1. Mn3GeO5 (C222, No. 21): r²SCAN+U mass per unit volume 4.22 g/cm^3, energy relative to the most stable decomposition products 77 meV atom⁻¹
2. Ca3MnN3H (P63/m, No. 176): r²SCAN calculated minimum vertical gap between the valence and conduction bands 0.58 eV
3. Pd2P2O7 (C2/m, No. 12): HSE06 calculated minimum vertical gap between the valence and conduction bands 3.17 eV
4. Tl2Sn2S5 (R3, No. 146): r²SCAN cell volume per atom 30.3 Å³ per atom [measured: Tl2Sn2S5 (C2/c): volume = 25.97 Å³/atom (diffraction)]